| Crystal | Symmetry | Functional | Result | experimental value |
|---|---|---|---|---|
| Cu4 Rh1 Zr1 | F4̄3m | r²SCAN | shear modulus G 68.6 GPa; Young modulus 183 GPa; Poisson's ratio 0.33; density 9.37 g/cm^3; bulk modulus under hydrostatic loading 180 GPa; universal anisotropy index A^U 0.06 | - |
| Cs2Cu2Te3 | P-1 | r2SCAN+rVV10 | ΔEf -0.62 eV atom⁻¹ | - |
| As2 Cs2 Se9 Sn1 | P2₁ | r2SCAN+rVV10 | volume 31.0 Å³/atom | volume 31.02 Å³/atom (296 K, diffraction) |
| Ir1 La2 O2 P2 Rh1 | P4̄m2 | r²SCAN | number of electrons in occupied 5d states per Ir atom 7.7; normalized first moment of the occupied Ir 5d projected density of states about EF -4.23 eV; number of electrons in occupied 3p states per P atom 3.5; normalized first moment of the occupied P 3p projected density of states about EF -5.00 eV; number of electrons in occupied 2p states per O atom 4.6; normalized first moment of the occupied O 2p projected density of states about EF -4.35 eV | - |